Simulation summary

* orthorhombic SrLaRh [No. 63]: r2SCAN meta-GGA E_f -0.49 eV atom⁻¹
* monoclinic Cu4TiGeSe3S3 [No. 8], superlattice with a 2 + 2 repeat: PET-MAD-S 1.6 (machine-learned potential) E_f -0.57 eV atom⁻¹
* trigonal BaZnBiH [No. 156]: PET-OMAD-S+D3(BJ) (machine-learned potential) E_f -0.61 eV atom⁻¹
* rhombohedral NaLiPbGeCl6 [No. 146]: HSE06 hybrid DFT E_f -1.36 eV atom⁻¹
* tetragonal MgP2 [No. 98]: DFT-LDA (remark: doubtful: it includes the strain energy of another functional's geometry) E_f -0.39 eV atom⁻¹
* tetragonal SrCaMg2Cu4 [No. 123], superlattice with a 2 + 2 repeat: r2SCAN meta-GGA E_f 0.02 eV atom⁻¹
* cubic YOs2 [No. 227]: r2SCAN meta-GGA E_f -0.30 eV atom⁻¹ [experimental value: YOs2 (P63/mmc): formation enthalpy = -74.4 kJ/mol, or -0.257 eV/atom (powder, direct synthesis calorimetry at 1473 K)]
* matlockite-type BaFI: DFT (PBEsol) E_f -3.04 eV atom⁻¹
* tetragonal Ta2WFe [No. 123]: RPA@PBEsol (remark: doubtful: it includes the strain energy of another functional's geometry) E_f -0.10 eV atom⁻¹
* tetragonal MnAg4ZnAl2 [No. 123]: r2SCAN meta-GGA (remark: doubtful: it includes the strain energy of another functional's geometry) E_f -0.02 eV atom⁻¹
* anti-CdI2-type Ti2O: r2SCAN meta-GGA E_f -2.01 eV atom⁻¹
* monoclinic Ba2Sr2SeSTe2 [No. 6], superlattice with a 2 + 2 repeat: HSE06 hybrid DFT E_f -2.10 eV atom⁻¹